Calculated properties

- CdSe (P63/mmc): r²SCAN atomic volume 23.2 A^3/atom [observed: CdSe (P63mc): volume 28.05 Å³/atom (diffraction)]